DFT results

1. orthorhombic B1 In1 P2 [Pmc2$_{1}$], in the GaBP$_{2}$ lattice: M06-2X calculated E$_{gap}$ 2.68 eV
2. hexagonal Ag1 Cu1 [P6/mmm]: WC calculated E$_{gap}$ 0.00 eV
3. orthorhombic Cu2 O3 Si1 [Cmc2$_{1}$]: HSE calculated E$_{gap}$ 2.94 eV
4. tetragonal Ga2 Te5 [I4/m], -2.4% isotropic strain within the (001) plane: DD-PBE0 calculated E$_{gap}$ 1.19 eV; vs experiment: Ga2 Te5 (I4/m): smallest direct gap 1.36 eV (film, optical absorption corrected for scattering)